Computed values

We ran optB88-vdW on a neutral Ca-on-Ba antisite in Ba2Sr2Ca3 intermetallic (space group R-3m, #166) (28-atom cell, μi = μi(pure element)) (remark: doubtful: it includes the strain energy of another functional's geometry) and found that its energy of formation is 0.12 eV. We ran r2SCAN meta-GGA on the (311) facet of Y3Al intermetallic (space group Pm-3m, #221) (t_film = 8.5 Å) and found that its density of states N(E) averaged over approximately EF ± 0.2 eV is 1.256 states/eV per atom. When ordered Cd0.4Zn0.6S0.8Se0.2 (space group Imm2, #44) is calculated with MACE-MPA-0+D3(BJ) (machine-learned potential), the V/N is 22.3 Å³ per atom. We ran WC on Cd incorporated on the Li sublattice in lithium lanthanum aluminum oxide Li2LaAlO4 (space group I-42m, #121) (substituted fraction x = 1/8) (remark: doubtful: it includes the strain energy of another functional's geometry) and found that its ΔE_sub is 4.62 eV. When the (110) facet of Zr2Ag3 intermetallic (space group I4/mmm, #139) (t_film = 4.7 Å) is calculated with HSE03 (remark: doubtful: it includes the strain energy of another functional's geometry), the surface energy per unit area is 1.37 J/m². We ran PBEsol+DMFT on a neutral O interstitial defect in lanthanum chromium aluminum sulfide La3CrAlS7 (space group P6_3, #173) (cell size N_atoms = 24) and found that its highest long-lived on-site d-electron moment in the paramagnetic (PM) phase is 3.889 μ_B and its instantaneous d-shell moment (maximum over sites) is 3.999 μ_B. We ran HSE06 hybrid DFT on the (100) facet of Sc5Co intermetallic (space group C2/m, #12) (t_film = 20.3 Å) and found that its WF is 3.16 eV. We ran MS-B86bl on Ra2PbTeO6 (space group Fm-3m) (remark: doubtful: it includes the strain energy of another functional's geometry) and found that its E_form is -1.76 eV per atom. When a neutral In vacancy in Y6In2NO (space group Fm-3m, #225) (40-atom cell, μi = μi(pure element)) is calculated with r2SCAN meta-GGA, the energy of formation is 4.22 eV. When a neutral Ti-on-Rh antisite (next to 4 Mg, 6 Rh and 4 Ti) in MgTi2Rh3 intermetallic (space group P4/mmm, #123) (cell size N_atoms = 24) is calculated with r2SCAN meta-GGA, the density of states N(E) averaged over approximately EF ± 0.4 eV is 0.756 states/eV per atom. When Cr incorporated on the Mo sublattice (site 1 of 3) in Mo3SnS7Te (space group P3m1, #156) (substituted fraction x = 1/9) is calculated with N12 (remark: doubtful: it includes the strain energy of another functional's geometry), the ΔE_sub is 1.29 eV. When ordered Sr1.5Ca0.5RhAgN (space group Fmmm, #69) is calculated with r2SCAN meta-GGA, the E_form is -0.55 eV per atom. We ran vdW-DF3-opt1 on Ti incorporated on the Ca sublattice (17-fold site) in calcium silicide CaSi3 (space group I4/mmm, #139) (substituted fraction x = 1/16) (remark: doubtful: it includes the strain energy of another functional's geometry) and found that its ΔE_sub is 1.45 eV. When CuHg2InSe4 (space group Cm) is calculated with r2SCAN meta-GGA, the V/N is 26.9 Å³ per atom. When Hg3STe2 (space group Imm2) is calculated with vdW-DF-cx, the calculated band gap is 0.00 eV. When the neutral Ca self-interstitial in Ca8N4Se (space group I-4m2, #119) (26-atom cell, μi = μi(pure element)) is calculated with PET-MAD-S 1.6 (machine-learned potential), the energy of formation is 1.06 eV. We ran r2SCAN meta-GGA on a neutral Ru-on-Al antisite in Y3RuAl3Sn2 intermetallic (space group P31m, #157) (cell size N_atoms = 27) and found that its average outward movement of the atoms coordinating the defect site is -0.036 Å and its maximum change in position of a host atom is 0.155 Å. When Co incorporated on the vanadium sublattice in VRh intermetallic (space group P4/mmm, #123) (substituted fraction x = 1/16) is calculated with DFT (PBEsol) (remark: doubtful), the net spin magnetic moment per cell is 1.089 μ_B. We ran HSE03 on Rh incorporated on the Si sublattice in β-Lu2Si2O7 (substituted fraction x = 1/6) and found that its calculated maximum bandgap in the neighbourhood of the Fermi energy is 2.309 eV, its calculated occupied-unoccupied gap is 2.309 eV, its net spin magnetic moment per cell is 1 μ_B and its highest spin magnetic moment among all atomic sites is 0.518 μ_B. As measured, undoped Lu2Si2O7 (C2/m) has an optical gap of 7.15 eV (10 K, exciton peak in synchrotron VUV luminescence excitation). When Ni incorporated on the Fe sublattice in iron oxide Fe2O3 (space group R-3c, #167) (substituted fraction x = 1/16) is calculated with N12 (remark: doubtful), the density of states N(E) averaged over approximately EF ± 0.4 eV is 1.007 states/eV per atom, the spin polarisation of the electronic states near the Fermi level is -36.89 %, the net spin magnetic moment per cell is 30.82 μ_B and the highest spin magnetic moment among all atomic sites is 3.419 μ_B. We ran BEEF-vdW on the (11-20) facet of CrMoCN (space group P3m1, #156) (t_film = 4.2 Å) and found that its density of states N(E) averaged over approximately EF ± 0.2 eV is 0.831 states/eV per atom. We ran HSE06 hybrid DFT on the tantalum titanium carbide Ta2Ti3C5 (space group R-3m, #166) and found that its density of states N(E) averaged over approximately EF ± 0.4 eV is 0.201 states/eV per atom. When the (100) surface of Ga2AlSb3 (space group Cmc21) (6.5 Å film) is calculated with r2SCAN+D3(BJ)-ATM, the calculated direct gap Eg,dir is 1.263 eV. When the (100) surface of BiInO3 (space group Pna21) (6.0 Å film) is calculated with DFT (PBEsol), the surface energy per unit area is 0.78 J/m². We ran r2SCAN meta-GGA on Rh incorporated on the Cu sublattice in 3R delafossite YCuO2 (substituted fraction x = 1/7) and found that its net spin magnetic moment per cell is 2 μ_B and its highest spin magnetic moment among all atomic sites is 1.381 μ_B. When the (111) surface of PuRh3 (space group Pm-3m) (9.1 Å film) is calculated with DFT (PBEsol), the WF is 4.10 eV. We ran HSE12 on the (010) surface of MgCdSSe (space group Pm) (6.2 Å film) and found that its calculated direct gap Eg,dir is 3.503 eV. We ran r2SCAN+D3(BJ) on Ti5NbC3N3 (space group P3m1, #156) and found that its density of states N(E) averaged over approximately EF ± 0.4 eV is 0.328 states/eV per atom. We ran MS1 on a 2D sheet of NbSe2Br2 (space group C2/m, #12) (2-layer slab) and found that its VBM depth below vacuum is 5.37 eV. We ran HSE06 hybrid DFT on Sn incorporated on the Al sublattice in Nb4Al3 intermetallic (space group Cmmm, #65) (substituted fraction x = 1/12) and found that its density of states N(E) averaged over approximately EF ± 0.4 eV is 0.629 states/eV per atom. When Na incorporated on the W sublattice in wolframite NiWO4 (substituted fraction x = 1/4) is calculated with DFT (PBEsol) (remark: not the ground state), the net spin magnetic moment per cell is 5 μ_B and the highest spin magnetic moment among all atomic sites is 0.827 μ_B. When half-Heusler TiNiGe is calculated with MACE-MPA-0 (machine-learned potential), the bulk modulus K is 139 GPa.